Simulation summary

r2SCAN run on Cu1 S8 Sc5 (F-43m) finished: density = 3.060 g/cm³, mean distance to the nearest neighbour = 2.441 Å, lattice constant a = 10.57 Å, mean distance from the Cu site to its 4 nearest neighbours = 2.354 Å
PBEsol run on Al1 Cd1 Ga1 Na2 Se8 Zn3 (P1) finished: density = 4.466 g/cm³, mean distance to the nearest neighbour = 2.467 Å, lattice constant a = 6.739 Å, lattice constant b = 7.026 Å, lattice constant c = 8.505 Å, mean distance from the Se site to its first shell of neighbours = 2.526 Å
PBEsol run on Ag1 Au1 Zn4 Zr6 (I4/mmm) finished: density = 8.465 g/cm³, lattice constant a = 4.343 Å, lattice constant c = 23.16 Å, mean distance from Ag to its 14 nearest neighbours = 3.138 Å, mean distance from Au to its 14 nearest neighbours = 3.138 Å
PBEsol run on Zn3Se2Te (C222) finished: density = 6.112 g/cm³, mean distance to the nearest neighbour = 2.515 Å, lattice constant a = 4.008 Å, lattice constant b = 7.126 Å, lattice constant c = 9.163 Å, mean distance from the Zn site to its first shell of neighbours = 2.548 Å
r2SCAN run on B6 Cu1 Ni5 (Cm) finished: density = 6.620 g/cm³, mean distance to the nearest neighbour = 1.899 Å, lattice constant a = 4.806 Å, lattice constant b = 8.312 Å, lattice constant c = 5.535 Å, β of the conventional cell = 106.8 °
r2SCAN run on TaV3WRu (Imm2) finished: density = 11.84 g/cm³, mean distance to the nearest neighbour = 2.634 Å, lattice constant a = 4.318 Å, lattice constant b = 4.324 Å, lattice constant c = 18.59 Å, mean distance from Ta to its 14 nearest neighbours = 2.840 Å
HSE06 run on Ca3GeO (Imma) finished: density = 3.301 g/cm³, mean distance to the nearest neighbour = 2.517 Å, lattice constant a = 6.666 Å, lattice constant b = 9.429 Å, lattice constant c = 6.686 Å, mean distance from Ge to its 12 nearest neighbours = 3.339 Å [observed: a = 6.69, b = 9.45, c = 6.69 Å (powder X-ray diffraction, on the paper's own axes)]
r2SCAN run on Al1 Co1 Pt1 Ti1 (F-43m) (remark: not the ground state) finished: density = 9.783 g/cm³, mean distance to the nearest neighbour = 2.627 Å, lattice constant a = 6.067 Å, mean distance from the Pt site to its 8 nearest neighbours = 2.627 Å
r2SCAN run on In1 O1 Sn3 (Pm-3m), -1% biaxial strain in the (001) plane finished: density = 7.099 g/cm³, mean distance to the nearest neighbour = 2.618 Å, shortest distance from Sn to its first shell of neighbours = 2.409 Å, longest distance from Sn to its first shell of neighbours = 2.453 Å, strain normal to the (001) plane = 0.812 %
r2SCAN+D3(BJ) run on CdI2-type zirconium diselenide finished: density = 5.404 g/cm³, mean distance to the nearest neighbour = 2.689 Å, lattice constant a = 3.786 Å, lattice constant c = 6.168 Å, shortest distance from Zr to another atom = 2.689 Å [observed: density = 5.48 g/cm³ (hexagonal), a = 3.77 Å (CdI2 type)]
r2SCAN run on Pt1 Ru1 (P4/mmm) finished: density = 17.13 g/cm³, mean distance to the nearest neighbour = 2.716 Å, lattice constant a = 2.716 Å, lattice constant c = 3.892 Å, mean distance from the Ru site to its 12 nearest neighbours = 2.728 Å
PBEsol run on Mn2 W1 (C2/m) finished: density = 13.00 g/cm³, mean distance to the nearest neighbour = 2.487 Å, lattice constant a = 9.438 Å, lattice constant b = 2.968 Å, lattice constant c = 5.643 Å, β of the conventional cell = 108.3 °